Computed values

Crystal, Space group, Case, Method, Remark, Result, observed
Ca2SnO4, I4/mmm, -, HSE06, -, atomic volume 13.7 Å³/atom, Ca2SnO4 (Pbam): volume = 13.02 Å³/atom (diffraction)
rhombohedral CdSnSTe, No. 160, -, r2SCAN-L, doubtful: it includes the strain energy of another functional's geometry, E_form -0.40 eV atom⁻¹, -
orthorhombic copper tin zinc oxide (CuSnZn2O4), No. 25, -, MS1, -, calculated band gap Eg 0.34 eV, -
tetragonal La3Si2C2, No. 139, -, HSE06, -, density of states within about 0.2 eV of the Fermi energy 0.563 states/eV per atom, -
monoclinic Mn2GeCl6, No. 12, spins parallel, rVV10, -, atomic volume 23.9 Å³/atom, -
Bi2Te3-type In2Te3, R-3m, -, PET-MAD-S 1.6 (machine-learned potential), doubtful: it includes the strain energy of another functional's geometry, relative energy E_rel (reference: F-43m structure) 31.59 meV atom⁻¹, -
orthorhombic Ta-V-Co compound Ta3VCo2, No. 42, -, HSE06, -, density of states within about 0.2 eV of the Fermi energy 0.571 states/eV per atom, -
orthorhombic Nb-Mg-Ag compound Nb6Mg3Ag, No. 38, -, r2SCAN, -, θD from the mean sound velocity 319.0 K, -
tetragonal copper bismuth indium selenide (Cu2BiInSe4), No. 121, -, LDA, -, calculated minimum direct band gap 0.755 eV, -
cubic potassium tantalate, -, -, HSE06, -, electron band mass 0.40 mₑ, "electron mass = 0.8 m_e (perovskite, density-of-states, Seebeck coefficient)"
monoclinic Mg2Pb5S5Se2, No. 8, -1% uniaxial strain along [010], GW (G0W0 from PBEsol), -, calculated minimum direct band gap 1.091 eV, -
rhombohedral AgBC4PN3, No. 160, "+2.4% uniaxial strain along [11-20], other dimensions held", HSE06, -, calculated band gap Eg 5.10 eV, -
tetragonal vanadium telluride (V5Te2), No. 139, -, HSE06+D3(BJ), -, E_form -0.20 eV atom⁻¹, -
tetragonal copper tin antimonide (CuSnSb2), No. 122, at 1.5 GPa, PBEsol, -, atomic volume 28.3 Å³/atom, -
triclinic C18H10Cl2O2S2, No. 2, -1.5% uniaxial strain along [100], DD-PBE0, -, calculated band gap Eg 2.90 eV, "unstrained C18H10Cl2O2S2 (P-1): optical gap = 2.08 eV (295 K, optical spectroscopy)"
monoclinic Pd-Fe compound PdFe6, No. 12, -, EAM (force field), -, arithmetic mean of the Voigt and Reuss shear moduli 74.89 GPa; E_VRH 196.6 GPa; ν (Hill average) 0.312; polycrystalline P-wave velocity 5.611 km s⁻¹; isotropic aggregate VS 2.931 km s⁻¹; θD from the mean sound velocity 426.3 K, -
TlSeS, P21/c, at 6 GPa, rev-vdW-DF2, "doubtful: the cells may differ in a second way, such as a distortion that only some of them made, so their differences needn't come from the stated change", (V − V0)/V0 -20.32 %, -
rhombohedral magnesium chromium vanadium sulfide (MgCr3VS8), No. 160, -, r2SCAN, -, highest spin moment of any atom 2.959 μB, -
Ga7P6Sb, R3m, -, PET-OMat-S (machine-learned potential), -, elastic tensor component C44 36.07 GPa; ν (Hill average) 0.250; empirically estimated Vickers hardness 6.151 GPa; polycrystalline P-wave velocity 5.339 km s⁻¹; isotropic aggregate VS 3.083 km s⁻¹; θD from the mean sound velocity 363.6 K, -
monoclinic magnesium tin bromide (MgSn2Br6), No. 12, -, M06-SX, -, calculated minimum direct band gap 3.902 eV; hole conductivity effective mass (directional harmonic mean) 1.083 mₑ, -
UPTe, I4/mmm, -, PBEsol+SOC, doubtful, density of states within about 0.2 eV of the Fermi energy 1.808 states/eV per atom; highest spin moment of any atom 0.985 μB; magnitude of the largest atomic orbital magnetic moment 1.491 μB, "ordered moment = 1.4 μB (UGeTe type, for U)"
monoclinic C6H7N3O3, No. 14, +1.6% biaxial strain in the (001) plane, optB88-vdW, -, calculated band gap Eg 3.15 eV, -
tetragonal Mg-Pt-Hg compound Mg4Pt3Hg, No. 123, -, r2SCAN, -, density of states within about 0.2 eV of the Fermi energy 0.278 states/eV per atom, -
monoclinic Mo-W-Pt compound MoWPt4, No. 12, +0.8% biaxial strain in the (100) plane, EAM (force field), -, E_strained − E_unstrained 1.477 meV atom⁻¹; average in-plane stress (tensile positive) 1.838 GPa, -